Computed values

- GaInSc2O6 (space group Cm): SevenNet-0+D3(BJ) (machine-learned potential) energy of formation -2.65 eV/atom
- InCoFe2 (space group P4/mmm): GGA-PBE energy of formation 0.17 eV/atom
- LuGaO3 (space group Imm2): r²SCAN (remark: doubtful: it includes the strain energy of another functional's geometry) energy of formation -2.98 eV/atom
- NiLa2O4 (space group I4/mmm): vdW-DF2 (remark: doubtful: it includes the strain energy of another functional's geometry) energy of formation -2.90 eV/atom
- ordered Sc0.6In0.4N (space group C2/m): GGA-PBE energy of formation -0.99 eV/atom
- cubic Si3N4: vdW-DF-cx (remark: doubtful: it includes the strain energy of another functional's geometry) energy of formation -1.32 eV/atom; vs experiment: formation enthalpy -776 kJ/mol (powder, oxide melt drop solution calorimetry)
- Bi2Sb2Se3Te3 (space group Cm): PBE+D3(BJ) energy of formation -0.19 eV/atom
- Zn2SSe (space group P3m1): GGA-PBEsol energy of formation -0.72 eV/atom
- Nb4Cu2O11 (space group C2/m): r2SCAN+rVV10 energy of formation -2.41 eV/atom
- Ir2PtNiSi4 (space group Pm): LAK (remark: doubtful: it includes the strain energy of another functional's geometry) energy of formation -0.63 eV/atom
- VInCd2O6 (space group C2/m): GGA-PBEsol energy of formation -1.62 eV/atom
- GaInSeTe (space group Fmmm): optB86b-vdW (remark: doubtful: it includes the strain energy of another functional's geometry) energy of formation -0.38 eV/atom